Calculated properties

formula	symmetry	case	observed	theory	remark	volume [Å³/atom]
GeBi₂SeTe₃	#160	-	-	r2SCAN+rVV10	-	31.2
CdBa₂SeO₆	#225	-	-	LDA	-	13.0
MgSc2Cd	P4/mmm	-	-	HSE06	-	22.4
GaMgP	#129	-	-	PBEsol+D3(BJ)	-	18.4
Rh2Au3	I4/mmm	-	-	HSE06	doubtful	16.2
Ga₂Au₂ScCa	#164	under an applied pressure of 2 GPa	-	r2SCAN+SOC	-	19.5
Zn₃BeSe₂Te₂	#25	under an applied pressure of 4.5 GPa	-	PET-MAD-S 1.6 (machine-learned potential)	-	22.4
β-copper tetraiodomercurate	#121	+3% uniaxial strain parallel to [001]	unstrained Cu2HgI4 (I-42m): volume 32.45 Å³/atom (diffraction)	GFN1-xTB (tight binding)	-	33.8
HgCdSTe	R3m	-	-	MACE-MPA-0 (machine-learned potential)	-	31.8
PtZr₂S₆	#164	+2% uniaxial strain parallel to [11̄00]	-	rVV10	-	22.0
Ge₂BiSbTe₅	#8	-	-	PBEsol	-	30.6
NbGa3	I4/mmm	-0.8% uniaxial strain along [001]	unstrained NbGa3 (I4/mmm): volume 15.69 Å³/atom (diffraction)	r2SCAN	-	15.6
ThCdLi₂Te₄	#10	-	-	r2SCAN	-	29.4
LaYTl2Te3S	Pm	-	-	PBEsol	-	32.9
LaMg3	P63/mmc	-	LaMg3 (Fm-3m): volume 26.16 Å³/atom (diffraction)	PET-MAD-S 1.6 (machine-learned potential)	-	27.3
FeCa₂O₃	#164	-	-	ωB97X	-	12.7
AlIn₂P₂As	#164	-	-	r2SCAN	-	19.9
ZnYSbO	#129	-	-	PBEsol	-	18.9
AgAu₂CdBa	#22	-	-	OFR2	-	24.1
ordered Mg₀.₅Hg₀.₅SiAs₁.₅P₀.₅	#1	-	-	PET-OMAD-S+D3(BJ) (machine-learned potential)	-	22.1
La₂SrO₂F₄	#139	-	-	r2SCAN+SOC	-	14.9
SnPb3Se2Te2	Fmm2	-	-	HSE06	-	32.3
TiZr₂NbN₂	#38	-	-	PBEsol	-	14.2
BeZn2STe2	P63mc	-	-	HSE06	-	23.7
Zr2Ag3	P4/nmm	+1% biaxial strain in the (100) plane	-	r2SCAN	-	19.4
Al₂PtRu	#123	-	-	r2SCAN	-	13.6
NiTiGe	#62	(001) in-plane biaxial strain of -1.5%	-	PBEsol	-	13.2
AuS₂I	#20	-	-	r2SCAN+D4	-	29.2
Ag₃Ni₂Zr	#191	-	-	PBEsol	-	16.2
SrAg2Se2	P-3m1	-	-	HSE06	-	25.0
Rb₂CsTeF	#123	-	-	PBEsol	-	34.8
AgCuNi₂C₈N₈	#38	-	-	r2SCAN+D3(BJ)	-	15.4